{"compound": "monoclinic LaAsO3", "space_group": "P2_1/m", "method": "DFT-r2SCAN", "cell volume per atom [Å3/atom]": 14}
{"compound": "Zr6PdZn", "space_group": "I4/mmm", "method": "DFT-r2SCAN", "cell volume per atom [Å3/atom]": 21}
{"compound": "2H-CdI2", "method": "r2SCAN+rVV10", "cell volume per atom [Å3/atom]": 36, "experimental value": "CdI2 (P3m1): volume 35.47 Å³/atom (diffraction)"}
{"compound": "monoclinic ZnCd2S3", "space_group": "Cc", "method": "r2SCAN+rVV10", "cell volume per atom [Å3/atom]": 23}
{"compound": "kieserite-type CoSeO4·H2O", "method": "r2SCAN+rVV10", "cell volume per atom [Å3/atom]": 10}
{"compound": "spinel Al2CdS4", "method": "DFT-r2SCAN", "cell volume per atom [Å3/atom]": 19, "experimental value": "Al2CdS4 (I-4): volume 22.82 Å³/atom (diffraction)"}
{"compound": "trigonal GaFeTa4", "space_group": "P3m1", "method": "DFT-r2SCAN", "cell volume per atom [Å3/atom]": 16}
{"compound": "orthorhombic InScTe3", "space_group": "Cmc2_1", "method": "DFT-r2SCAN", "cell volume per atom [Å3/atom]": 34}
{"compound": "FeSi-type SnRh", "method": "DFT-r2SCAN", "cell volume per atom [Å3/atom]": 17, "experimental value": "volume 16.92 Å³/atom (diffraction)"}
{"compound": "tetragonal CuRbO", "space_group": "I4/mmm", "method": "r2SCAN+U+rVV10", "cell volume per atom [Å3/atom]": 21, "experimental value": "volume 22.04 Å³/atom (diffraction)"}
{"compound": "orthorhombic Sr2Ge", "space_group": "Pnma", "method": "r2SCAN+rVV10", "cell volume per atom [Å3/atom]": 33, "experimental value": "volume 33.67 Å³/atom (diffraction)"}
{"compound": "Fe5Ir3", "space_group": "Cmmm", "method": "DFT-r2SCAN", "cell volume per atom [Å3/atom]": 13}
{"compound": "CsAgZrTe3", "space_group": "P21/m", "method": "r2SCAN+rVV10", "cell volume per atom [Å3/atom]": 34}
{"compound": "triclinic CuZr6O", "space_group": "P-1", "method": "DFT-r2SCAN", "cell volume per atom [Å3/atom]": 19}
{"compound": "orthorhombic Al2Te2Se", "space_group": "Imm2", "method": "r2SCAN+rVV10", "cell volume per atom [Å3/atom]": 30}
{"compound": "orthorhombic TiOF", "space_group": "Pmn2_1", "method": "rev-vdW-DF2", "cell volume per atom [Å3/atom]": 12}
{"compound": "orthorhombic Be2MgSe3", "space_group": "Cmc2_1", "method": "DFT-r2SCAN", "cell volume per atom [Å3/atom]": 20}
{"compound": "tetragonal Al2ZnLi3", "space_group": "I4_1/amd", "method": "DFT-r2SCAN", "cell volume per atom [Å3/atom]": 15}
{"compound": "NaMgBO3", "space_group": "C2/c", "method": "DFT-HSE06", "cell volume per atom [Å3/atom]": 10, "experimental value": "volume 10.02 Å³/atom (295 K, diffraction)"}
{"compound": "monoclinic V2Se3", "space_group": "C2/m", "method": "r2SCAN+rVV10", "cell volume per atom [Å3/atom]": 20}
{"compound": "cubic DyTb6Te8", "space_group": "Fm-3m", "method": "r2SCAN+rVV10", "cell volume per atom [Å3/atom]": 31}
{"compound": "rhombohedral AlZnPS", "space_group": "R3m", "method": "r2SCAN+rVV10", "cell volume per atom [Å3/atom]": 20}
{"compound": "cubic W3Zr3N", "space_group": "Fd-3m", "method": "DFT-r2SCAN", "cell volume per atom [Å3/atom]": 17}
{"compound": "Sc3Si5", "space_group": "P-62m", "method": "r2SCAN+rVV10", "cell volume per atom [Å3/atom]": 17}
{"compound": "Ca4SbAsO", "space_group": "I4mm", "method": "DFT-r2SCAN", "cell volume per atom [Å3/atom]": 24}
{"compound": "hexagonal Pb3Mg6K2", "space_group": "P-62m", "method": "DFT-r2SCAN", "cell volume per atom [Å3/atom]": 31}
{"compound": "tetragonal Ga4Se", "space_group": "I4/m", "method": "r2SCAN+rVV10", "cell volume per atom [Å3/atom]": 19}
{"compound": "tetragonal Sc3Ge", "space_group": "P4_2/n", "method": "DFT-r2SCAN", "cell volume per atom [Å3/atom]": 22}
{"compound": "monoclinic ZnN6", "space_group": "C2", "method": "DFT-HSE06", "cell volume per atom [Å3/atom]": 15}
{"compound": "orthorhombic Ta2BC", "space_group": "Cmcm", "method": "DFT-r2SCAN", "cell volume per atom [Å3/atom]": 11}
{"compound": "tetragonal CuLa4", "space_group": "I4/m", "method": "DFT-r2SCAN", "cell volume per atom [Å3/atom]": 33}
{"compound": "tetragonal ScNdGe", "space_group": "I4/mmm", "method": "r2SCAN+rVV10", "cell volume per atom [Å3/atom]": 25}